Computed values

We ran DFT (PBEsol) on CdMnS2 (Cm) (+1.6% strain applied along the [100] axis) and found that its largest spin moment on one atom is 4.271 μB, its energy relative to the unstrained cell is 0.823 meV/atom and its uniaxial stress, positive in tension is 0.765 GPa.
We ran DFT-LDA on MnS (R-3m) (using the MnSe cell parameters) and found that its largest spin moment on one atom is 4.252 μB. In the lab, unstrained MnS (α, Fm-3m) shows an ordered moment of 5 μB (for Mn, low temperature, neutron diffraction).
We ran PBE+U on CrFeP2O8 (P21/m) and found that its largest spin moment on one atom is 4.340 μB.
When RbNiPO4 (Pna21) is calculated with PBE+U, the largest spin moment on one atom is 1.810 μB.
We ran DFT (PBE) on orthorhombic YCrO3 (spins antiparallel between neighbouring (001) planes) and found that its largest spin moment on one atom is 2.302 μB and its energy relative to the ferromagnetic start is -28.50 meV per Cr atom. Experiment gives YCrO3 (Pnma) an ordered moment of 2.45 μB (for Cr, at 12 K, by neutron diffraction, on a powder).
When Ti3Cr7Si6 (P-62m) is calculated with DFT (PBE), the largest spin moment on one atom is 1.750 μB.
We ran PBE+D3(BJ) on TiVS2Se2 (P3m1) and found that its largest spin moment on one atom is 0.809 μB.
When ZrCr4P2 (P42/mnm) is calculated with DFT (PBE), the largest spin moment on one atom is 0.000 μB.
We ran PBE+U on Na6NiO4 (Cmc21) and found that its largest spin moment on one atom is 1.760 μB.
We ran PBE0 on ScBi2FeO6 (R3) and found that its largest spin moment on one atom is 4.200 μB.
When ordered NdAl0.5Ga0.5O3 (R-3) (under 15 GPa pressure) is calculated with PBE0, the largest spin moment on one atom is 2.833 μB.
When MgP2TiS6 (C2) (using the MgP2TiSe6 cell parameters) is calculated with PBE+D3(BJ), the largest spin moment on one atom is 1.216 μB.
When CsRbVO3 (Cmce) is calculated with PBE+U, the largest spin moment on one atom is 0.930 μB.
When TlFeGaF6 (P42nm) is calculated with PBE+U, the largest spin moment on one atom is 3.790 μB.
When Cs5KFe2O5 (Cm) is calculated with r2SCAN meta-GGA, the largest spin moment on one atom is 3.500 μB.
When MnCoC2O6 (R-3) (-2.25% biaxial strain in the (0001) plane) is calculated with DFT (PBE), the largest spin moment on one atom is 4.451 μB, the energy relative to the unstrained cell is 8.165 meV/atom and the mean in-plane stress, positive in tension is -5.472 GPa.
We ran DFT (PBE) on Cr2TeO6 (P42/mnm) (biaxial ε_∥ = -0.75%, (001) plane) (remark: not the ground state) and found that its largest spin moment on one atom is 2.754 μB, its energy relative to the unstrained cell is 1.535 meV/atom and its mean in-plane stress, positive in tension is -2.695 GPa. In the lab, unstrained Cr2TeO6 (P42/mnm) shows an ordered moment of 2.45 μB (for Cr, 4.2 K).
When Mg14CuCoO16 (P4/mmm) is calculated with DFT (PBEsol), the largest spin moment on one atom is 2.316 μB.
When KGd2CuS4 (Cmcm) is calculated with PBE+U, the largest spin moment on one atom is 6.860 μB.
We ran HSEsol on Ge2VBiS5 (P3m1) (under 3 GPa pressure) and found that its largest spin moment on one atom is 1.824 μB.
We ran r2SCAN meta-GGA on La2MnFeO6 (P4/mmm) (at 5 GPa) (remark: doubtful) and found that its largest spin moment on one atom is 2.945 μB.
We ran PBE+U on BiMn2SbO6 (R3) (biaxial ε_∥ = +0.75%, (0001) plane) and found that its largest spin moment on one atom is 3.988 μB.
We ran DFT-LDA on Fe2Co4InAl (R-3m) (+3.6% biaxial strain in the (0001) plane) and found that its largest spin moment on one atom is 2.905 μB.
When Ni5Ga4Ge (Cmcm) is calculated with DFT (PBE), the largest spin moment on one atom is 0.000 μB.